Simulation summary

diindium pentatelluride (space group I4/m, No. 87), (001) biaxial strain, ε∥ = -4.5%, ε⊥ = 0 by DFT (PBEsol) (remark: without LO-TO splitting) → highest optical phonon frequency at Γ 194 cm^-1
Sr2LaTaO6 (space group R-3, No. 148) by DFT (r2SCAN) (remark: without LO-TO splitting) → highest optical phonon frequency at Γ 777 cm^-1
ScIn3Se6 (space group R3, No. 146) by SevenNet-l3i5 (machine-learned potential) (remark: without LO-TO splitting) → highest optical phonon frequency at Γ 207 cm^-1
Mg2Pb3S4Se (space group R3m) by hybrid DFT (HSE06) (remark: without LO-TO splitting) → highest optical phonon frequency at Γ 340 cm^-1
MnNi3Ga2 (space group P-3m1, No. 164), ε_biax = +0.75% in the (0001) plane by DFT (PBEsol) (remark: without LO-TO splitting) → highest optical phonon frequency at Γ 262 cm^-1
CuHg2GaTe3S (space group Cm, No. 8), ε_biax = +1.2% in the (001) plane by DFT (r2SCAN) (remark: without LO-TO splitting) → highest optical phonon frequency at Γ 283 cm^-1
potassium niobate (space group P4mm, No. 99), uniaxial strain ε = -3% along [001] by PET-MAD-S 1.6 (machine-learned potential) (remark: without LO-TO splitting) → highest optical phonon frequency at Γ 559 cm^-1; vs expt.: unstrained KNbO3 (orthorhombic perovskite, Amm2): highest zone-centre phonon 602 cm⁻¹ (ceramic, 300 K, Raman scattering)
CoSnF6 (space group R-3) by DFT (PBEsol) (remark: without LO-TO splitting) → highest optical phonon frequency at Γ 548 cm^-1
KAgSe (space group P4/nmm) by DFT (r2SCAN) (remark: without LO-TO splitting) → highest optical phonon frequency at Γ 146 cm^-1
SrAg4Sb2 (space group R-3m, No. 166) by DFT (r2SCAN) (remark: without LO-TO splitting) → highest optical phonon frequency at Γ 140 cm^-1
Al2NP (space group Cm, No. 8) by DFT (PBEsol) (remark: without LO-TO splitting) → highest optical phonon frequency at Γ 637 cm^-1
In7N2P4As (space group R3m, No. 160), uniaxial strain ε = -0.75% along [11-20] by PET-MAD-S 1.6 (machine-learned potential) (remark: without LO-TO splitting) → highest optical phonon frequency at Γ 532 cm^-1
ScGaAl2N4 (space group P4mm, No. 99), external pressure of 2 GPa by DFT (r2SCAN) (remark: without LO-TO splitting) → highest optical phonon frequency at Γ 781 cm^-1
LN-type zinc metatitanate, under uniaxial strain of -4.5% in the [0001] direction, other dimensions fixed by DFT (PBEsol) (remark: without LO-TO splitting) → highest optical phonon frequency at Γ 798 cm^-1
In3GaAl2As6 (space group P-4m2, No. 115) by DFT (r2SCAN) (remark: without LO-TO splitting) → highest optical phonon frequency at Γ 369 cm^-1
RuRhGa2 (space group P4/mmm) by DFT (PBEsol) (remark: without LO-TO splitting) → highest optical phonon frequency at Γ 262 cm^-1
BaOs2O6 (space group P-31m) by SevenNet-l3i5 (machine-learned potential) (remark: without LO-TO splitting) → highest optical phonon frequency at Γ 659 cm^-1
Pd2CuZn6 (space group P-62m) by MACE-MPA-0 (machine-learned potential) (remark: without LO-TO splitting) → highest optical phonon frequency at Γ 186 cm^-1
NbSe2I2 (space group C2/m) by rVV10 (remark: without LO-TO splitting) → highest optical phonon frequency at Γ 313 cm^-1
half-Heusler HfPtGe, external pressure of 10 GPa by DFT (r2SCAN) (remark: without LO-TO splitting) → highest optical phonon frequency at Γ 202 cm^-1
VNIF3 (space group P-1, No. 2) by HSE06+D3(BJ) (remark: without LO-TO splitting) → highest optical phonon frequency at Γ 1147 cm^-1
LaPtSi (space group I4_1md, No. 109) by DFT (PBEsol) (remark: without LO-TO splitting) → highest optical phonon frequency at Γ 339 cm^-1
CdNbNi2 (space group P4/mmm, No. 123) by DFT (r2SCAN) (remark: without LO-TO splitting) → highest optical phonon frequency at Γ 244 cm^-1
MgZrPdAg (space group F-43m) by DFT (PBEsol) (remark: without LO-TO splitting) → highest optical phonon frequency at Γ 251 cm^-1
L12 Ni3Fe, uniaxial strain ε = -2% along [110] by hybrid DFT (HSE06) (remark: without LO-TO splitting) → highest optical phonon frequency at Γ 314 cm^-1
Ti3PbB (space group Pm-3m) by DFT (PBEsol) (remark: without LO-TO splitting) → highest optical phonon frequency at Γ 666 cm^-1
Ag2WTe4 (space group I-42m, No. 121) by r2SCAN+rVV10 (remark: without LO-TO splitting) → highest optical phonon frequency at Γ 230 cm^-1
Li2CrO2 (space group P-3m1, No. 164) by hybrid DFT (HSE06) (remark: not the ground state; without LO-TO splitting) → highest optical phonon frequency at Γ 833 cm^-1
NiAu8 (space group I4/mmm) by DFT (r2SCAN) (remark: without LO-TO splitting) → highest optical phonon frequency at Γ 144 cm^-1
Y3CoZn2 (space group P4/mmm, No. 123) by DFT (PBEsol) (remark: without LO-TO splitting) → highest optical phonon frequency at Γ 186 cm^-1
ordered Hf0.5Zr0.5Ag (space group P4mm, No. 99) by DFT (r2SCAN) (remark: without LO-TO splitting) → highest optical phonon frequency at Γ 196 cm^-1
In2Al2P3As (space group R3m, No. 160), ε_biax = -1.5% in the (0001) plane by DFT (PBEsol) (remark: without LO-TO splitting) → highest optical phonon frequency at Γ 437 cm^-1